First-principles data

r²SCAN predicts that trigonal BaScCu2Si2 (#164) has a crystallographic density D_x of 5.046 g/cc, an avg. NN distance r_NN of 2.660 Å, a unit cell dimension a of 4.216 Å, a lattice parameter c of 7.815 Å and a mean bond length between the Sc site and its 12 nearest neighbours of 2.793 Å.
WC+SOC predicts that tetragonal Fe4HfSi3 (#123) ((001)-plane biaxial strain: -3%) has a computed E_gap of 0.00 eV.
optPBE-vdW predicts that hexagonal HfSiO4 (#186) has a volume of 23.4 Å³ per atom. In the lab, HfSiO4 (I41/amd) shows a volume of 10.73 Å³/atom (diffraction).
r2SCAN+D3(BJ) gives Y2Ag2Se3S (Cm) (at 6 GPa) an average high-frequency dielectric constant of 7.696 and a long-wavelength refractive index n_∞ averaged over polarisation directions of 2.774.
GGA-PBEsol gives ZnHfN2 (I-42d) (+1.6% biaxial strain in the (001) plane) an E_strain of 2.938 meV per atom and an average in-plane stress (tensile positive) of 2.178 GPa.
GGA-PBEsol predicts that HfTaIr2 (Pm) has a volume of 16.8 Å³ per atom.
GGA-PBEsol predicts that monoclinic Ag3Mg2BiO6 (#12) (remark: without LO-TO splitting) has an ω_max(Γ) of 591 cm-1.
DD-r2SCANH predicts that tetragonal Rb3K2AgO2Te (#115) has a computed E_gap of 3.77 eV.
optB88-vdW gives InAl2BN4 (P-42m) (+1% biaxial strain in the (001) plane) a volume of 10.5 Å³ per atom.
MS2 predicts that hexagonal Ti4AuGaC2 (#187) (remark: doubtful: the average over energy may be far from the value at the Fermi level itself, and can even change the other way) has a DOS within ~0.2 eV of E_F of 0.602 states/eV per atom.
MACE-MPA-0 (machine-learned potential) predicts that orthorhombic CaRhAg (#74) has an E_form of -0.33 eV/atom.
r²SCAN gives α-SnS ((100)-plane biaxial strain: +3%) a longest Sn bond length in the first coordination shell of 2.662 Å and a lattice strain Δd/d_0 of the (100) planes of -2.268 %.
r2SCAN-L gives hexagonal ZrNbSiC (#186) (using the ZrNbAlC cell parameters) a DOS within ~0.2 eV of E_F of 0.421 states/eV per atom.
HSE predicts that rhombohedral MgCd2Zn3O6 (#146) has an electron band mass of 0.25 mₑ.
HSE predicts that rhombohedral BeCd3S2Se2 (#160) has a volume of 24.2 Å³ per atom.
r2SCAN+D3(BJ) predicts that tetragonal LaY3O4Br2I2 (#107) has an E_form of -3.27 eV/atom.